Crystal	Space group	System	Functional	Result	observed
UCu2Si2	I4/mmm	-	DFT (LDA)	total magnetic moment per atom 0.44 Bohr magnetons per atom	saturation moment per atom = 0.35 μB (single crystal, 2 K, magnetisation)
PdAsS (001) surface	P2₁3, No. 198	5.9 Å thick	v2-sregTM	DOS near E_F (about ±0.2 eV) 0.456 states/eV per atom	-
Ga2Si2O7	C2/m	-	DFT-PBEsol	B_0 185 GPa	-
CsCdInP₂ (100) surface	C2/m, No. 12	6.8 Å thick	DFT (r2SCAN)	ionization potential (IP) 3.56 eV	-
Th₂Pd₂In (100) surface	P4/mbm, No. 127	11.7 Å thick	BEEF-vdW	work function 3.34 eV	-
Tl2InBiBr6	R3	-	HSE06+SOC	computed widest band gap in the vicinity of the Fermi level 1.442 eV; computed highest occupied to lowest unoccupied eigenvalue gap 1.442 eV	-
LiO	C2/m, No. 12	magnesium at the lithium position, 1 out of 24	PBEsol+SOC	net spin magnetic moment per cell 0.999 μB; max. atomic spin moment m_s 0.404 μB; magnitude of the largest atomic orbital magnetic moment 0.002 μB	-
Ti5Rh4Pt	P4/mmm	-	HSEsol	computed E_g 0.00 eV	-